Simulation summary

cubic V2CrMn (No. 225), neutral N interstitial defect, 32-atom cell, from the pure elements
functional: MS-PBEl
remark: doubtful: it includes the strain energy of another functional's geometry
defect formation enthalpy ΔHf: -0.39 eV

tetragonal ordered GaP0.75Sb0.25 (100) surface (No. 121), 11.2 Å film
functional: r²SCAN
valence band maximum below the vacuum level: 4.81 eV

orthorhombic BeZn2Te3 (100) surface (No. 44), 6.3 Å film
functional: PBEsol+D3
remark: doubtful: it includes the strain energy of another functional's geometry
surface energy per unit area: 0.63 J m⁻²

monoclinic Rb2PbSn2Se4 (No. 12)
functional: PBEsol
remark: doubtful
CBM effective mass: 0.49 m_0

theta-aluminium oxide, Pb incorporated on the Al sublattice (6-fold site), 1 in 12
functional: LDA
M_tot per cell: 0.986 μB
max. atomic spin moment ms: 0.457 μB

orthorhombic ScZr2Al3 (No. 74)
functional: PET-OMAD-S (machine-learned potential)
volume: 18.8 Å3/atom

tetragonal ordered In0.4Al0.6N (No. 119), C incorporated on the N sublattice (site 3 of 3), 1 in 25
functional: r²SCAN
M_tot per cell: 1 μB
max. atomic spin moment ms: 0.401 μB

rhombohedral IrCo7 (No. 166)
functional: PBEsol
stiffness matrix element C13: 125.0 GPa
stiffness matrix element C33: 447.7 GPa
stiffness matrix element C44: 105.1 GPa
max. atomic spin moment ms: 1.714 μB
Voigt-Reuss-Hill Poisson ratio ν_VRH: 0.283
polycrystalline longitudinal sound velocity: 5.999 km s⁻¹

orthorhombic CaPtAl (No. 57), neutral antisite Pt on the Al sublattice, 24-atom cell, from the pure elements
functional: PBEsol
defect formation enthalpy ΔHf: 0.38 eV

tetragonal Hf2Ge (No. 140), Ti incorporated on the Hf sublattice, 1 in 16
functional: PBEsol
substitutional energy: 0.28 eV

orthorhombic CaYPt2 (010) surface (No. 38), 9.6 Å film
functional: r²SCAN
surface energy per unit area: 1.30 J m⁻²

trigonal BaSrAg2P2 (No. 164)
functional: B1WC
calculated width of the largest electronic gap close to EF: 0.855 eV
calculated highest occupied to lowest unoccupied eigenvalue gap: 0.855 eV

triclinic HfZr4N (110) surface (No. 2), 11.1 Å film
functional: HSE06
calculated bandgap energy: 0.00 eV

orthorhombic Mg2SnSiN4 (No. 17)
functional: PBEsol
formation enthalpy: -0.80 eV per atom

tetragonal Ba5Ag (No. 123)
functional: PBEsol
stiffness matrix element C33: 16.59 GPa
stiffness matrix element C44: 8.11 GPa
Voigt-Reuss-Hill Poisson ratio ν_VRH: 0.307
polycrystalline longitudinal sound velocity: 2.003 km s⁻¹
polycrystalline transverse sound velocity: 1.056 km s⁻¹
θD^el: 96.22 K

monoclinic Hf2Zr4PtAu3Ni2Al6 (No. 8)
functional: r²SCAN
mean separation ⟨d⟩ between platinum and its 9 closest neighbors: 2.753 Å
mean separation ⟨d⟩ between gold and its 9 closest neighbors: 2.796 Å

cubic HfRhCuAl (110) surface (No. 216), 8.8 Å film
functional: r²SCAN
density of states within about 0.2 eV of the Fermi energy: 0.524 states/eV per atom

tetragonal Sc5CoAg4 (110) surface (No. 123), 9.2 Å film
functional: r²SCAN
surface energy per unit area: 1.30 J m⁻²

SrMg2Sn2 (Cmme)
functional: PBEsol
length of lattice vector a: 6.679 Å
b: 6.741 Å
c-axis length: 12.14 Å

monoclinic ordered In0.625Al0.375As (No. 6), neutral antisite In on the As sublattice (site 3 of 8), 32-atom cell, from the pure elements
functional: r²SCAN
remark: doubtful
defect formation enthalpy ΔHf: 2.64 eV

monoclinic ordered In0.5Al0.5P (No. 8), Se incorporated on the P sublattice (site 1 of 6), 1 in 18
functional: r2SCAN+D3(BJ)
remark: doubtful
substitutional energy: 0.53 eV

Ti3Hf2C2N3 (R-3m), neutral H interstitial, 40-atom cell, from the pure elements
functional: HSE06
remark: doubtful: it includes the strain energy of another functional's geometry
defect formation enthalpy ΔHf: 1.70 eV

3R-molybdenum(IV) telluride
functional: PBEsol+DMFT
calculated bandgap energy: 0.78 eV
experiment: MoTe2 (2H, P63/mmc): band gap = 0.88 eV (300 K, infrared measurement at ambient conditions)

LiRuO3 (Pnma), (001) surface, 10.0 Å film
functional: HSE06
remark: doubtful: it includes the strain energy of another functional's geometry
surface energy per unit area: 0.35 J m⁻²

tetragonal Ti4TaN4 (No. 87), Hf incorporated on the Ti sublattice, 1 in 16
functional: r2SCAN+D3(BJ)-ATM
substitutional energy: 0.39 eV

tetragonal RuRh2Pd (110) surface (No. 123), 5.7 Å film
functional: HSE06
remark: doubtful
density of states within about 0.2 eV of the Fermi energy: 0.891 states/eV per atom

orthorhombic WAlO4 (No. 65), In incorporated on the W sublattice, 1 in 4
functional: PBEsol
remark: doubtful: a missing or small moment may come from starting with too little spin, or none
substitutional energy: 2.22 eV

NiZn6 (Cmcm), Cd substituting for Zn (next to 2 Ni and 7 Zn), 1 in 24
functional: HSE06
density of states within about 0.4 eV of the Fermi energy: 0.214 states/eV per atom

TiSnPt2Se8, 2D sheet
functional: r²SCAN
valence band maximum below the vacuum level: 5.63 eV

cubic ScZrRuCo (No. 216)
functional: r²SCAN
density of states within about 0.2 eV of the Fermi energy: 0.432 states/eV per atom
mean magnitude of the group velocity on the Fermi surface: 3.565 10⁵ m/s

monoclinic NiN2S2 (No. 12), neutral missing N atom, 35-atom cell, from the pure elements
functional: r2SCAN+rVV10
remark: doubtful
defect formation enthalpy ΔHf: 2.75 eV

zircon-type neodymium chromate(V), (110) surface plane, 5.1 Å film
functional: SOGGA
remark: doubtful: it includes the strain energy of another functional's geometry
surface energy per unit area: 0.60 J m⁻²